Calculated properties

At the PBEsol level, WMoIr2Co4 (Amm2) shows a formation energy of -0.2 eV per atom.
According to PBEsol, LaNi4Cu (P-6m2) (+1% uniaxial strain along [0001]) has a density of states within about 0.2 eV of the Fermi level of 0.959 states/eV per atom, a spin polarisation near the Fermi level of -24.06 %, a largest spin moment on one atom of 0.132 μB, an energy relative to the unstrained cell of 0.959 meV/atom and a uniaxial stress, positive in tension of 1.989 GPa.
At the PBEsol level, BAlN₂ (P-4m2) shows a bulk modulus of 269 GPa.
At the PBEsol level, Ag2AuSn (P3m1) (+1.5% biaxial strain in the (0001) plane, other dimensions held) shows a mean Fermi velocity of 10.66 10⁵ m/s, an energy relative to the unstrained cell of 4.997 meV/atom and a mean in-plane stress, positive in tension of 2.706 GPa.
According to rev-vdW-DF2, NbWTe4 (P-6m2) (-1% biaxial strain in the (0001) plane) has a strain normal to the (0001) plane of 0.790 %.
According to PBEsol, Sr₃Nb₂S₇ (C2/m) (under 1 GPa pressure) has a longest distance from S to its first shell of neighbours of 2.456 Å and a change in volume of -1.234 %.
At the LDA level, TaVSe₅ (I4mm) (remark: doubtful: it includes the strain energy of another functional's geometry) shows a formation energy of -0.1 eV per atom.
At the rev-vdW-DF2 level, PdReSe4 (P3m1) (at 0.5 GPa) shows a volume of 21 Å³ per atom.
At the PBEsol level, lead metastannate (P4mm) shows a formation energy of -1.5 eV per atom.
According to PBEsol, BaCaCr₂O₆ (P4/mmm) (remark: not the ground state) has a density of states within about 0.2 eV of the Fermi level of 0.713 states/eV per atom, a spin polarisation near the Fermi level of 83.78 % and a largest spin moment on one atom of 1.755 μB.
At the r2SCAN level, TiMoN₂ (P-6) (ε_[11-20] = +1%, uniaxial) shows a mean transverse strain of -0.294 %.
According to PBE+D3(BJ), Al4Se3S (P3m1) has a formation energy of -0.7 eV per atom.
At the LDA level, SbAlO₃ (P4mm) (in the unit cell of SbFeO₃) shows a hole mass (harmonic mean over directions) of 0.551 m_e.
At the PBEsol level, TaW₆Mo (P2/m) (ε_biax = -1% in the (001) plane) shows a density of states within about 0.2 eV of the Fermi level of 0.418 states/eV per atom, an energy relative to the unstrained cell of 4.893 meV/atom and a mean in-plane stress, positive in tension of -5.086 GPa.
At the PBE level, Cu2O (Pn-3m) (+3% shear strain between [001] and [110]) (remark: without LO-TO splitting) shows a highest zone-center phonon of 612 cm⁻¹. When unstrained Cu2O (cuprite, Pn-3m) is measured, the highest zone-centre phonon is 605 cm⁻¹ (single crystal, infrared reflectance with Kramers-Kronig transformation).
According to LDA, In₆P₅As (C222) (-2.4% biaxial strain in (001), no Poisson relaxation) has an energy relative to the unstrained cell of 14.90 meV/atom and a mean in-plane stress, positive in tension of -4.114 GPa.
According to MACE-MPA-0 (machine-learned potential), CaPbHf₂O₆ (P4/mmm) has a shear modulus (Hill average) of 83.45 GPa, a Young's modulus (Hill average) of 215.1 GPa, an elastic constant C11 of 332.8 GPa, an elastic constant C12 of 92.90 GPa, an elastic constant C13 of 87.70 GPa and an elastic constant C33 of 325.6 GPa.
At the PET-OMAD-S (machine-learned potential) level, Mg₂PbSe₂S (Cmc2₁) shows a lowest optical phonon at the zone centre (negative if imaginary) of 34.85 cm⁻¹.
According to PBEsol, In₂Ag₃Bi₂ (C2/m) (remark: doubtful: it includes the strain energy of another functional's geometry) has a formation energy of 0.1 eV per atom.
At the PBEsol level, a sheet of SnPtSe2S2 shows an electron affinity of 4.7 eV.
At the PBE level, SrCd₂O₃ (Cmmm) (remark: doubtful: it includes the strain energy of another functional's geometry) shows a formation energy of -1.4 eV per atom.
According to PBE, Zr2HfO6 (P-3m1) has a lattice constant a of 3.608 Å, a lattice constant c of 8.839 Å, a density of 7.613 g/cm³ and a mean distance to the nearest neighbour of 2.202 Å.
According to PBE, NaMnF₄ (P2₁/c) (ε_biax = +3% in the (001) plane) has a volume of 14 Å³ per atom. Experiment gives unstrained NaMnF4 (P21/c) a volume of 12.81 Å³/atom (diffraction).
According to HSE06@PBE, In2Ga4P5As (Cm) (-1.2% uniaxial strain along [100]) has a calculated band gap of 1.4 eV.